First-principles data

| compound | symmetry | case | method | remark | result | observed |
|---|---|---|---|---|---|---|
| CsRbNa2Cd2O4 | No. 8 | - | LDA | - | volume 18.0 Å³/atom | - |
| GeSc4STe6 | No. 164 | - | rVV10 | - | heat of formation -1.06 eV atom⁻¹ | - |
| Rb2LiIrBr6 | No. 164 | same cell size and shape as Cs2LiIrBr6 | rev-vdW-DF2 | - | calculated smallest valence-to-conduction band gap at the same k-point 1.547 eV | - |
| TaRh2B4 | No. 71 | -1.5% [001] uniaxial strain | SOGGA11 | - | electronic DOS in a window of about ±0.2 eV centered on the Fermi energy 0.228 states/eV per atom; strain-induced change in total energy 2.750 meV per atom; uniaxial stress σ (positive in tension) -6.092 GPa | - |
| Cu6TaVTe8 | No. 115 | - | LDA+U | - | volume 24.2 Å³/atom | - |
| LaIr2SiAs | I4mm | - | PBEsol | without LO-TO splitting | highest optical phonon frequency at Γ 380 cm⁻¹ | - |
| TaPt2 | No. 63 | - | r2SCAN | - | volume 16.1 Å³/atom | volume 15.90 Å³/atom (diffraction) |
| cadmium diarsenide | No. 98 | uniaxial ε_[001] = +1.6%, ε⊥ = 0 | PBEsol | without LO-TO splitting | highest optical phonon frequency at Γ 249 cm⁻¹ | - |
| Ti3Ir2Ga3 | P-62m | - | LDA | - | volume 15.1 Å³/atom | - |
| magnesium orthovanadate | No. 64 | +3.6% [001] uniaxial strain | PET-MAD-S 1.6 (machine-learned potential) | - | volume 11.2 Å³/atom | - |
| MgAgCl3 | No. 162 | +1.2% equibiaxial strain in (11-20) | HSEsol | - | calculated energy band gap 4.45 eV | - |
| ScZrAu6 | P4/mmm | on the lattice of ScZrRh6 | HSE12 | - | calculated energy band gap 0.00 eV | - |
| KZC | No. 139 | - | HSE06 | - | min. optical phonon freq. at Γ (imag. as negative) 53.28 cm⁻¹ | - |
| In2Ga2P3Sb | No. 160 | same cell size and shape as In2Ga2As3Sb | PET-OMAD-S (machine-learned potential) | - | min. optical phonon freq. at Γ (imag. as negative) 43.50 cm⁻¹ | - |
| TiNbAl6 | C2/m | - | r2SCAN | - | resistivity ρ at 300 K 17.3 μΩ-cm | - |
| Ti3Co2Ag3 | No. 189 | - | r2SCAN | - | volume 15.0 Å³/atom | - |
| ScAg3As2O8 | No. 12 | P = 4 GPa | HSE06 | - | a 9.004 angstrom; unit-cell parameter b 5.685 angstrom; unit-cell edge length c 7.139 angstrom; volumetric mass density 5.888 g/cm³; mean nearest-neighbour distance 1.824 angstrom; shortest Sc–neighbor distance in the first coordination shell 2.088 angstrom | - |
| Cd4ZnSe5 | No. 119 | - | PBEsol | - | bulk modulus B 54 GPa | - |
| LiMg2AlO4 | No. 121 | - | RPA@r²SCAN | - | heat of formation -2.96 eV atom⁻¹ | - |
| HfAuCuZn | No. 216 | - | r2SCAN | - | electronic DOS in a window of about ±0.2 eV centered on the Fermi energy 0.340 states/eV per atom; average vF 6.264 10⁵ m/s | - |
| AsAt3 | R-3 | at 3 GPa | rMS-RPBEl | - | calculated smallest valence-to-conduction band gap at the same k-point 1.413 eV | - |
| Sn3Ge5 | No. 160 | - | PET-MAD-S 1.6 (machine-learned potential) | - | volume 27.6 Å³/atom | - |
| SnGeSi6 | No. 6 | +0.75% [100]/[001] shear strain | LC-ωPBE | - | calculated smallest valence-to-conduction band gap at the same k-point 4.891 eV | - |
| RbCdBiI6 | P312 | - | PBEsol+D3 | - | volume 43.0 Å³/atom | - |